DFT results

Q: What does DFT-HSE06 give for ordered Ta5Si0.5Ge0.5 (C2/m, monoclinic)?
A: The near-Fermi-level density of states (DOS, window half-width ≈ 0.4 eV) is 0.556 states/eV per atom.

Q: What does DFT-r2SCAN give for cesium sodium zinc oxide (CsNaZnO2) (C2/c, monoclinic)?
A: The static dielectric constant is 10.8.

Task: estimate the DFT-r2SCAN result for Rb6Cs2TeSe3 (Fmm2, orthorhombic).
Answer: calculated VBM–CBM gap 2.09 eV

Task: estimate the DFT-r2SCAN result for AuLaOS (Cmme, orthorhombic) (remark: without LO-TO splitting).
Answer: highest optical phonon frequency at Γ 448 cm-1

Task: estimate the r2SCAN+D3(BJ) result for rutile GeO2 ([110] axis strained by +2%, remaining dimensions unchanged).
Answer: static dielectric constant 13.8
As measured, unstrained GeO2 (P42/mnm) has a static permittivity of 14.5 (single crystal, in the basal plane, infrared reflectance).

Q: What does DFT-PBEsol give for MgSeO4 (I-4) (+0.75% biaxial strain in the (001) plane)?
A: The static dielectric constant is 3.8.

Q: What does PET-OMAD-S (machine-learned potential) give for intermetallic Mg5GaSn (P4/mmm, tetragonal)?
A: The c44 is 17.06 GPa, the ν_H is 0.327, the aggregate compressional wave velocity V_P is 4.334 km s⁻¹, the transverse elastic wave velocity in the polycrystal is 2.197 km s⁻¹ and the Θ_D (elastic) is 262.0 K.

Task: estimate the DFT-PBEsol result for ordered Ge0.5Si4.5C (Pmm2, orthorhombic).
Answer: near-Fermi-level density of states (DOS, window half-width ≈ 0.4 eV) 0.074 states/eV per atom

Task: estimate the DFT-HSE06 result for intermetallic ZrIr2Pd (P4/mmm, tetragonal).
Answer: Θ_D (elastic) 408.6 K

Task: estimate the DFT (LDA) result for Sr2CaSe3 (P-3m1).
Answer: calculated VBM–CBM gap 2.02 eV

Q: What does DFT-r2SCAN give for monoclinic Ag2CO3 (P = 4 GPa)?
A: The lattice parameter a is 3.047 Å, the b lattice parameter is 9.558 Å, the lattice constant c is 4.827 Å, the density is 6.515 g/cm3, the mean NN distance is 1.600 Å and the smallest first-neighbour distance of oxygen is 1.284 Å.
In the lab, Ag2CO3 (P21/m) shows a = 4.852, b = 9.553, c = 3.255 Å (diffraction structure refinement, on the paper's own axes). In the lab, Ag2CO3 (P21/m) at ambient pressure shows a density of 6.077 g/cm³ (given as specific gravity).

Task: estimate the DFT-PBEsol result for Ga2In2Sb3As (P3m1, trigonal) (-1.5% (0001) biaxial strain).
Answer: lowest q = 0 optical phonon frequency ν_opt (minus sign if imaginary) 29.05 cm-1

Q: What does DFT-r2SCAN give for Cu2ScYO2Te2 (P4mm, tetragonal) (at the lattice parameters of YScCu2O2Se2)?
A: The mean NN distance is 2.337 Å and the ⟨d⟩ from the Te site to its 4 NNs is 2.555 Å.

Q: What does B3PW91 give for CdHgSe2 (Cm) (-0.75% biaxial strain in the (001) plane)?
A: The calculated VBM–CBM gap is 0.91 eV.

Q: What does HSEsol give for intermetallic YSc2Pt6Pd3 (C2/m, monoclinic)?
A: The calculated VBM–CBM gap is 0.00 eV.

Q: What does DFT-r2SCAN give for GaAl3As3Sb (Cm) (-1% biaxial strain in the (100) plane)?
A: The lowest q = 0 optical phonon frequency ν_opt (minus sign if imaginary) is 60.34 cm-1.